At the DFT-r2SCAN level, rhombohedral Al₆Au₁₂Ag (R3̄) shows a volume of 17.3 Å³/atom. At the DFT-r2SCAN level, tetragonal CuZrP (P4/nmm) shows a volume of 14.9 Å³/atom. At the DFT-r2SCAN level, cubic Ru₃W (Pm3̄m) shows a volume of 14.1 Å³/atom. According to r2SCAN+rVV10, KIn3Br4 (P2/c) has a volume of 33.2 Å³/atom. According to DFT-r2SCAN, hexagonal Ga₂Ni₄ZrSc (P6̄m2) has a volume of 14.3 Å³/atom. According to DFT-r2SCAN, Rb3Th2NpN6 (C2/m) has a volume of 19.3 Å³/atom. At the DFT-r2SCAN level, cubic Cu₄PdSc (F4̄3m) shows a volume of 13.4 Å³/atom. At the r2SCAN+U level, quadruple perovskite Fe₄CdCu₃O₁₂ shows a volume of 9.9 Å³/atom. According to DFT-r2SCAN, triclinic SrMg₂As₂O₈ (P1̄) has a volume of 12.8 Å³/atom. At the DFT-r2SCAN level, rhombohedral Pu₃AgNa₄S₈ (R3̄m) shows a volume of 22.8 Å³/atom. At the r2SCAN+rVV10 level, monoclinic BiSrAs (P2₁/m) shows a volume of 30.1 Å³/atom. According to r2SCAN+rVV10, Cs2RbTbCl6 (P21/c) has a volume of 35.4 Å³/atom. According to DFT-r2SCAN, ScHf2Pd4Ge4 (Immm) has a volume of 16.9 Å³/atom. At the r2SCAN+rVV10 level, triclinic C₁₉H₁₃Cl₂NO₂S (P1̄) shows a volume of 10.9 Å³/atom. According to DFT-r2SCAN, monoclinic SnPd₃Sb₂ (P2₁/m) has a volume of 20.4 Å³/atom. At the r2SCAN+U level, monoclinic UBa₃Li₂O₆ (C2/m) shows a volume of 18.7 Å³/atom. At the DFT-r2SCAN level, ZrMoAl6 (P4/mmm) shows a volume of 16.0 Å³/atom. At the r2SCAN+rVV10 level, NpP2S6 (P42/m) shows a volume of 25.2 Å³/atom. At the DFT-r2SCAN level, BaCuMnSe3 (Cmcm) shows a volume of 23.4 Å³/atom. At the DFT-r2SCAN level, tetragonal Al₂Pd₅Mn (I4/mmm) shows a volume of 14.5 Å³/atom. According to DFT-r2SCAN, trigonal ordered Hf₀.₂₅Ti₀.₇₅Zn₂ (P3m1) has a volume of 15.1 Å³/atom. According to DFT-r2SCAN, tetragonal Al₂ZnNb (I4̄m2) has a volume of 15.6 Å³/atom. As measured, MgCe2Ge2 (P4/mbm) has a volume of 24.92 Å³/atom (diffraction). At the DFT-r2SCAN level, tetragonal MgCe₂Ge₂ (P4/mbm) shows a volume of 24.9 Å³/atom. At the r2SCAN+rVV10 level, monoclinic Pu₂LiCl₆ (P2₁/c) shows a volume of 22.9 Å³/atom.